{"formula": "tetragonal InAl₂BN₄", "sg": "#111", "case": "under uniaxial strain of +3.6% in the [001] direction, other dimensions fixed", "xc": "revTPSS", "theoretical E_g [eV]": 1.92}
{"formula": "CoMn", "sg": "Pm-3m", "xc": "DFT (r2SCAN)", "heat of formation [eV per atom]": -0.15}
{"formula": "L10 IrMn", "case": "+1.5% axial strain in the [001] direction", "xc": "DFT (r2SCAN)", "electronic DOS in a window of about ±0.4 eV centered on the Fermi energy [states/eV per atom]": 1.126, "ω_max(Γ) of the simulation cell [cm-1]": 244.4, "largest local magnetic moment (spin contribution) [μ_B]": 3.465, "E(ε) − E(0) [meV per atom]": 1.645, "uniaxial stress (tension positive) [GPa]": 2.252}
{"formula": "LiSbO2", "sg": "C2/c", "xc": "hybrid DFT (HSE06)", "theoretical E_g [eV]": 3.21}
{"formula": "hexagonal SiGe", "sg": "#186", "case": "ε_biax = +1% in the (101̄0) plane, all other strains zero", "xc": "PET-MAD-S 1.6 (machine-learned potential)", "remark": "without LO-TO splitting", "ω_max(Γ) [cm-1]": 402, "lab value": "Si0.5Ge0.5 (diamond-type random alloy, Fd-3m): highest zone-centre phonon 490 cm⁻¹ (film, 300 K, Raman scattering)"}
{"formula": "hexagonal TlAgTe", "sg": "#187", "xc": "DFT (PBEsol)", "minimum optical phonon frequency ω_min at the Γ point (imaginary modes negative) [cm-1]": 19.64}
{"formula": "YTi2Ru3", "sg": "P4/mmm", "xc": "DFT (PBEsol)", "remark": "without LO-TO splitting", "ω_max(Γ) [cm-1]": 351}
{"formula": "tetragonal ScZr₂", "sg": "#139", "xc": "optB86b-vdW", "heat of formation [eV per atom]": 0.03}